Formula & Symmetry & Case & expt. & Theory & Remark & Result \\
\hline
ordered Sn$_{0.25}$Si$_{0.25}$Ge$_{0.5}$ & #160 & Al on the Si site (AlSi), 1 out of 7 & - & optB86b-vdW & - & density of states within about 0.4 eV of the Fermi level 0.128 states/eV per atom \\
Cd4Mg2Zn2Se3Te5 & Pm & - & - & DFT-r2SCAN & - & volume 30.5 Å³ per atom \\
ordered Hf$_{0.5}$Ti$_{0.5}$O$_2$ & #119 & - & - & DFT-PBE & - & mean electronic relative permittivity 5.388 \\
Rb$_2$Sn$_2$O$_3$ & #166 & - & - & DFT-PBEsol & - & energy of formation -1.49 eV per atom \\
matlockite-type BaFI & P4/nmm & (100) surface, 13.8 Å film & - & DFT-PBEsol & - & mean distance to the nearest neighbour 2.902 Å; distance between the film's outermost nuclei 11.93 Å; shortest distance between two atoms 2.534 Å \\
InGaPAs & #156 & Zn on the In site (ZnIn), 1 out of 9 & - & PBEsol+D3(BJ) & doubtful: it includes the strain energy of another functional's geometry & substitution energy 0.59 eV \\
InGaSSe & R3m & sheet, 3 layers & - & PBE+D3 & - & calculated smallest direct gap 0.795 eV \\
In$_2$PO$_5$ & #2 & - & - & PBE0@PBE & - & calculated widest gap near the Fermi level 3.954 eV; calculated gap between filled and empty levels 3.954 eV \\
TaWSSe$_3$ & #156 & Nb on the Ta site (NbTa), 1 out of 4 & - & r2SCAN+D3(BJ)-ATM & - & density of states within about 0.4 eV of the Fermi level 0.363 states/eV per atom \\
SnS$_2$ (stannic sulfide) & #122 & (110) surface, 8.1 Å slab & bulk SnS2 (CdI2 type (C6), P-3m1): smallest direct gap = 2.88 eV (direct transition, optical absorption) & DFT-PBE & - & calculated smallest direct gap 1.639 eV \\
Li3Sb & Fm-3m & neutral Li vacancy (next to 4 Li and 4 Sb), 32-atom cell & - & DFT (LDA) & doubtful & net spin moment of the cell 0.000 μB; largest spin moment on one atom 0.000 μB \\
(11$\bar{2}$0) In$_2$GaN$_3$ surface & #156 & 3.4 Å slab & - & DFT-PBE & doubtful: it includes the strain energy of another functional's geometry & surface energy 1.14 J/m² \\
AlPO$_4$ (aluminium orthophosphate) & #82 & - & AlPO4 (P3121): volume = 12.89 Å³/atom (diffraction) & PET-OMat-S (machine-learned potential) & - & volume 16.1 Å³ per atom \\
(010) ordered Hf$_{0.5}$Zr$_{0.5}$O$_2$ surface & #11 & 3.6 Å slab & - & HSE06@PBE & - & calculated band gap 5.55 eV \\
CdGeN$_2$ (cadmium germanium nitride) & #156 & - & - & MACE-MPA-0 (machine-learned potential) & - & energy of formation 0.24 eV per atom \\
ordered NbS$_{1.5}$Te$_{0.5}$ & #31 & 2D slab, 3-layer slab & - & PBE+D3(BJ) & - & mean distance to the nearest neighbour 2.513 Å; height between the outermost atoms 16.44 Å; mean spacing of the layers 6.399 Å \\